Calculated properties

Task: estimate the r²SCAN result for Ta4Mo3Rh (Pmmm).
Answer: volume 16.4 Å³ per atom

Task: estimate the r²SCAN result for monoclinic Ba<sub>4</sub>Pd<sub>2</sub>Cu (Cm, #8).
Answer: volume 36.1 Å³ per atom

Q: What does r²SCAN give for hexagonal NbNi<sub>6</sub>Al (P-6m2, #187)?
A: The volume is 11.5 Å³ per atom.

Q: What does r²SCAN+rVV10 give for monoclinic Cs<sub>7</sub>Co<sub>4</sub>Se<sub>8</sub> (C2/c, #15)?
A: The volume is 33.7 Å³ per atom.

Q: What does r²SCAN give for orthorhombic Ho<sub>2</sub>Ni<sub>2</sub>Al (Immm, #71)?
A: The volume is 18.2 Å³ per atom.

Task: estimate the r²SCAN result for rhombohedral Zr<sub>2</sub>Nb<sub>3</sub>W (R-3m, #166).
Answer: volume 19.7 Å³ per atom

Q: What does r²SCAN+rVV10 give for monoclinic In<sub>5</sub>IBr<sub>4</sub> (C2/m, #12)?
A: The volume is 33.5 Å³ per atom.

Task: estimate the r²SCAN+rVV10 result for monoclinic C<sub>11</sub>H<sub>10</sub>O<sub>3</sub> (P2<sub>1</sub>, #4).
Answer: volume 9.2 Å³ per atom
In experiments on it, the volume is 10.04 Å³/atom (173 K, diffraction).

Q: What does r²SCAN give for rhombohedral KIn(CO<sub>3</sub>)<sub>2</sub> (R-3, #148)?
A: The volume is 13.2 Å³ per atom.

Task: estimate the r²SCAN+rVV10 result for monoclinic RbAgCaCl<sub>4</sub> (P2<sub>1</sub>/m, #11).
Answer: volume 27.6 Å³ per atom

Q: What does r²SCAN give for Sc3Mg4In (Immm)?
A: The volume is 22.8 Å³ per atom.

Q: What does r²SCAN give for orthorhombic Cs<sub>2</sub>AgPdO<sub>4</sub> (Amm2, #38)?
A: The volume is 24.1 Å³ per atom.

Q: What does r²SCAN give for trigonal PbMgTeO<sub>6</sub> (P-31c, #163)?
A: The volume is 11.8 Å³ per atom.

Q: What does r²SCAN+U give for triclinic Ba<sub>2</sub>YbWO<sub>6</sub> (P-1, #2)?
A: The volume is 14.7 Å³ per atom.

Task: estimate the r²SCAN+rVV10 result for monoclinic Tl<sub>2</sub>Tb<sub>2</sub>HfS<sub>6</sub> (C2/m, #12).
Answer: volume 26.7 Å³ per atom

Q: What does r²SCAN give for rhombohedral La<sub>2</sub>Ni<sub>3</sub>Rh (R-3m, #166)?
A: The volume is 16.8 Å³ per atom.

Task: estimate the r²SCAN result for ScTi4Rh5 (P4/mmm).
Answer: volume 15.1 Å³ per atom

Q: What does r²SCAN give for cubic ScRuIn<sub>3</sub> (Pm-3m, #221)?
A: The volume is 19.9 Å³ per atom.

Task: estimate the r²SCAN+U+rVV10 result for trigonal Rb<sub>3</sub>TlMn<sub>2</sub>Br<sub>9</sub> (P-3m1, #164).
Answer: volume 32.5 Å³ per atom

Task: estimate the r²SCAN result for monoclinic Na<sub>5</sub>Ca<sub>2</sub>Al(PO<sub>4</sub>)<sub>4</sub> (Cc, #9).
Answer: volume 12.5 Å³ per atom
In the lab, it shows a volume of 12.64 Å³/atom (diffraction).

Task: estimate the r²SCAN result for rhombohedral Ca<sub>3</sub>Ag<sub>2</sub>Al<sub>7</sub> (R-3m, #166).
Answer: volume 20.2 Å³ per atom
Experimentally, it has a volume of 20.31 Å³/atom (diffraction).

Task: estimate the r²SCAN+rVV10 result for tetragonal Cd<sub>2</sub>GeSe<sub>4</sub> (I-42m, #121).
Answer: volume 27.9 Å³ per atom

Task: estimate the r²SCAN result for monoclinic Ti<sub>3</sub>TaFe (C2/m, #12).
Answer: volume 15.7 Å³ per atom

Q: What does r²SCAN+rVV10 give for cubic KBr (Pm-3m, #221)?
A: The volume is 30.4 Å³ per atom.
In experiments on KBr (Fm-3m), the volume is 35.94 Å³/atom (diffraction).